Calculated properties

PBE0@PBE run on B1 sodium fluoride, +4.5% [001]/[110] shear strain finished: calculated direct band gap = 8.899 eV; vs expt.: unstrained NaF (NaCl structure, Fm-3m): band gap = 11.6 eV
HSE06@PBE run on Cs2HgS2O6 (space group R-3m) finished: calculated direct band gap = 3.440 eV
LDA run on Hf2ZrTiO8 (space group P-4m2), +2.4% biaxial strain in the (001) plane finished: calculated direct band gap = 2.333 eV
PBE run on Sr2HfSnO6 (space group P4/mmm), at 3 GPa finished: calculated direct band gap = 2.998 eV
PBEsol run on Zn7S6Se (space group Imm2), -0.5% biaxial strain in the (001) plane finished: calculated direct band gap = 1.762 eV
PBE+D3(BJ) run on GeSbSe (space group Pnna, no. 52), biaxially strained by +0.75% in the (001) plane finished: calculated direct band gap = 0.760 eV
PBE0@PBE run on ilmenite-type magnesium metagermanate (space group R3̄, no. 148), at 1.5 gigapascals finished: calculated direct band gap = 6.655 eV; vs expt.: MgGeO3 (Pbca) at ambient pressure: optical gap = 5.68 eV (polycrystal, 295 K, diffuse reflectance)
HSEsol run on tungsten disulfide (WS₂), 2D sheet finished: calculated direct band gap = 2.279 eV
GW (G0W0@PBE) run on BaTiO3 (space group Amm2), +3% uniaxial strain along [010], other dimensions held finished: calculated direct band gap = 4.419 eV; vs expt.: unstrained BaTiO3 (P4mm): smallest direct gap = 3.05 eV (298 K, optical absorption)
LAK run on rock-salt RbCl (space group Fm-3m) finished: calculated direct band gap = 5.449 eV; vs expt.: band gap = 8.2 eV (NaCl type)
PBE0 run on Sc₃AlN₄ (space group R3̄m, no. 166) finished: calculated direct band gap = 3.391 eV
HSE06 run on MgZnO₂ (space group P3m1, no. 156), biaxially strained by +3% in the (0001) plane finished: calculated direct band gap = 3.368 eV; vs expt.: MgZnO2 (alloy, P63mc): band gap = 4.5 eV (film)